First-principles data

Within r²SCAN+rVV10, Ta10NbV (space group C2/m, No. 12) is found to have a DOS within ~0.4 eV of EF of 1.313 states/eV per atom.
Within TPSSh, Rb2NbMnF6 (space group Fm-3m, No. 225) is found to have a mean atomic volume of 16.2 Å^3/atom.
Mg2Zn5STe6 (space group R3m, No. 160) was studied in r2SCAN, where its E_f equals -0.71 eV atom⁻¹.
Within PBEsol, Sc2BiSbSe2 (space group P4mm, No. 99) is found to have a mean atomic volume of 23.8 Å^3/atom.
Nb4CP2N (space group P-3m1) was studied in HSE12, where its calculated band gap Eg equals 0.00 eV.
Within rVV10, CuIn2SnBi (space group P3m1, No. 156) is found to have an E_f of 0.09 eV atom⁻¹.
Within HSE06, MgSO4 (space group I-4, No. 82) (+1% axial strain in the [001] direction) is found to have a mean atomic volume of 17.7 Å^3/atom. Experiment gives unstrained MgSO4 (Pnma) a volume of 11.30 Å³/atom (4 K, diffraction).
Within r2SCAN, AlHF2 (space group C2/c, No. 15) is found to have a S-wave velocity of the polycrystalline material of 4.641 km s⁻¹ and a Debye temperature (elastic) of 693.5 K.
Within HISS, CaMgAl (space group Imma, No. 74) is found to have a lowest q = 0 optical phonon frequency ν_opt (minus sign if imaginary) of 130.9 cm^-1.
TaNbAsSb (space group Imm2, No. 44) was studied in PBEsol+DMFT, where its long-time d-shell moment in the paramagnet (maximum over sites) equals 0.000 μ_B, its largest instantaneous d-shell moment m_inst equals 1.751 μ_B and its QP mass enhancement equals 1.056.
Within SOGGA, ScFeCo2C (space group P4/mmm, No. 123) is found to have a net magnetization of 0.20 μB per atom.
AgVO3 (space group R-3, No. 148) was studied in r2SCAN, where its highest Γ-point phonon frequency of the simulation cell equals 797.9 cm^-1.